Simulation summary

ferroelectric LiNbO3 (R3c) | vdW-DF3-opt2 | a-axis length 5.139 Å | c-axis length 13.888 Å; vs experiment: a = 5.15, c = 13.867 Å (298 K)
EuO (Fm-3m) | DFT-PBE | a-axis length 5.057 Å; vs experiment: a = 5.144 Å (rock salt, 300 K)
B6Nd (Pm-3m, No. 221) | r2SCAN+D4 | a-axis length 4.117 Å; vs experiment: a = 4.125 Å (polycrystal)
gamma-AlLiO2 | B3LYP | a-axis length 5.201 Å | c-axis length 6.243 Å; vs experiment: a = 5.159, c = 6.27 Å (gamma, tetragonal, 345 K, powder neutron diffraction)
A15 GeNb3 | r2SCAN+rVV10 | a-axis length 5.133 Å; vs experiment: a = 5.195 Å (A15, neutron irradiated to 6.5e19 n/cm2, mostly amorphized, X-ray diffraction)
LiZnN (F-43m) | DFT-HSE06 | a-axis length 4.869 Å; vs experiment: a = 4.877 Å (fluorite type)
beta-Ge3N4 | DFT-r2SCAN | a-axis length 8.044 Å | c-axis length 3.080 Å; vs experiment: a = 8.038, c = 3.074 Å (β)
I6Pb5S2 (C2/m, No. 12) | DFT (LDA) | a-axis length 14.015 Å | b-axis lattice constant 4.358 Å | c-axis length 14.299 Å | lattice angle β 97.96 deg; vs experiment: a = 14.338, b = 4.437, c = 14.552 Å (single crystal, single-crystal X-ray diffraction, on the paper's own axes)
EuGa2Se4 (Fddd, No. 70) | HSEsol | a-axis length 12.669 Å | b-axis lattice constant 21.182 Å | c-axis length 21.502 Å; vs experiment: a = 12.736, b = 21.336, c = 21.579 Å (diffraction, on the paper's own axes)
cubanite (CuFe2S3) | revPBE+D3 (remark: D3 may have made this false; it relaxed far from the starting structure) | a-axis length 5.987 Å | b-axis lattice constant 10.051 Å | c-axis length 6.239 Å; vs experiment: a = 6.23, b = 11.12, c = 6.46 Å (diffraction, on the paper's own axes)
ErSi (Cmcm, No. 63) | revPBE+D3 | a-axis length 4.171 Å | b-axis lattice constant 10.291 Å | c-axis length 3.747 Å; vs experiment: a = 4.19, b = 10.35, c = 3.78 Å (diffraction, on the paper's own axes)
delafossite CuGaO2 | BEEF-vdW | a-axis length 3.037 Å | c-axis length 17.419 Å; vs experiment: a = 2.98, c = 17.1 Å (delafossite)